Calculated properties

At the SevenNet-0 (machine-learned potential) level, NaAgS (Cmme) shows a cell volume per atom of 25 A^3/atom.
According to PET-OMat-S (machine-learned potential), PbSiGe$_{2}$ (Pmm2) (biaxially strained by -0.75% in the (001) plane) has a cell volume per atom of 27 A^3/atom.
At the PBEsol level, Hg$_{2}$SeTe (P$\bar{4}$m2) (ordered, space group P$\bar{4}$m2, 33% unlike pairs) shows a cell volume per atom of 32 A^3/atom.
At the PET-OMat-S (machine-learned potential) level, ilmenite CdSnO3 (R-3) (at 6 GPa) shows a cell volume per atom of 13 A^3/atom.
According to r2SCAN+D3(BJ), tin tungsten sulfide (SnW$_{2}$S$_{8}$) (P$\bar{3}$m1) has a cell volume per atom of 26 A^3/atom.
At the r2SCAN+D3(BJ) level, C$_{6}$H$_{4}$S$_{4}$ (P2$_{1}$/c) (at 3 GPa) shows a cell volume per atom of 12 A^3/atom. Experimentally, C6H4S4 (P21/c) at ambient pressure has a volume of 13.96 Å³/atom (150 K, diffraction).
According to r2SCAN, rubidium copper tin germanide (Rb$_{2}$Cu$_{6}$SnGe) (R3m) has a cell volume per atom of 22 A^3/atom.
According to PBEsol, Nb (R-3m) has a cell volume per atom of 18 A^3/atom. As measured, Nb (Im-3m) has a volume of 18.07 Å³/atom (diffraction).
At the LDA+U level, NiSeTe (P2$_{1}$3) (at 2.5 GPa) shows a cell volume per atom of 17 A^3/atom.
According to PBEsol, Y2OsPt3Si4 (P-4m2) (-1.2% biaxial strain in the (001) plane) has a cell volume per atom of 16 A^3/atom.
At the PBEsol level, TiWCSi (R3m) (biaxially strained by -1.2% in the (0001) plane) shows a cell volume per atom of 13 A^3/atom.
At the HSE06 level, palladium germanide (PdGe$_{2}$) (Cmce) (uniaxial strain ∥ [001]: +3%) shows a cell volume per atom of 17 A^3/atom.
At the r2SCAN level, tantalum niobium carbide (Ta$_{2}$Nb$_{2}$C$_{5}$) (Cm) (biaxially strained by -2.4% in the (001) plane) shows a cell volume per atom of 12 A^3/atom.
According to PBEsol, Co2CuAl3 (P4/mmm) (+0.75% biaxial strain in the (100) plane) has a cell volume per atom of 12 A^3/atom.
At the HSE06 level, lead zinc telluride (PbZn$_{3}$Te$_{4}$) (R3m) shows a cell volume per atom of 33 A^3/atom.
At the r2SCAN level, the Fe-Pd-Mn compound Fe$_{3}$Pd$_{3}$Mn$_{2}$ (Pmmm) (biaxially strained by -0.8% in the (001) plane) (remark: not the ground state) shows a cell volume per atom of 14 A^3/atom.
At the PET-OMat-S (machine-learned potential) level, the Co-Cu-Al compound CoCu$_{6}$Al (P4/mmm) shows a cell volume per atom of 12 A^3/atom.
According to HSE06, La4Ga3 (R-3) has a cell volume per atom of 28 A^3/atom.
At the r2SCAN level, the Co-Cu-Ag compound Co$_{3}$CuAg$_{4}$ (P4/mmm) shows a cell volume per atom of 15 A^3/atom.
According to PBEsol, InGeBi (Pnma) has a cell volume per atom of 25 A^3/atom.
According to r2SCAN, lithium zinc oxide (Li$_{10}$Zn$_{4}$O$_{9}$) (P4$_{2}$/nmc) (biaxially strained by +1.5% in the (001) plane) has a cell volume per atom of 10 A^3/atom.
At the SevenNet-0 (machine-learned potential) level, the Pt-Cu-Al compound Pt$_{2}$CuAl (P4/mmm) shows a cell volume per atom of 14 A^3/atom.
At the LDA level, the Ta-Rh-Co-Pt compound TaRhCoPt (Pmmm) (uniaxial strain ∥ [001]: -0.5%) shows a cell volume per atom of 13 A^3/atom.
At the HSE06 level, the Sr-Al-In compound Sr$_{3}$Al$_{2}$In$_{4}$ (C2/m) shows a cell volume per atom of 29 A^3/atom.
According to rVV10, Ti2PtSe6 (C2/m) (at 6 GPa) has a cell volume per atom of 21 A^3/atom.
At the r2SCAN level, the Co-Pt-Ni-Al compound CoPtNi$_{3}$Al$_{5}$ (I4mm) (biaxially strained by +3% in the (001) plane) shows a cell volume per atom of 12 A^3/atom.
At the WC level, the Ru-Al compound RuAl$_{2}$ (I4/mmm) shows a cell volume per atom of 14 A^3/atom.
At the MACE-MPA-0 (machine-learned potential) level, the Ag-Rh-Co-Al compound AgRh$_{2}$CoAl$_{4}$ (R$\bar{3}$m) shows a cell volume per atom of 14 A^3/atom.
At the SOGGA level, the Ni-Ag compound Ni$_{4}$Ag (I4/m) shows a cell volume per atom of 12 A^3/atom.
According to PET-OMat-S (machine-learned potential), the Mn-Al compound Mn$_{7}$Al$_{2}$ (P$\bar{3}$m1) has a cell volume per atom of 12 A^3/atom.
According to LDA, cadmium hafnium oxide (CdHfO$_{3}$) (R$\bar{3}$) (at 6 GPa) has a cell volume per atom of 12 A^3/atom.
According to r2SCAN, Pb$_{4}$Sn$_{3}$S$_{6}$Se (Cm) (uniaxial strain ∥ [010]: -2%) has a cell volume per atom of 26 A^3/atom.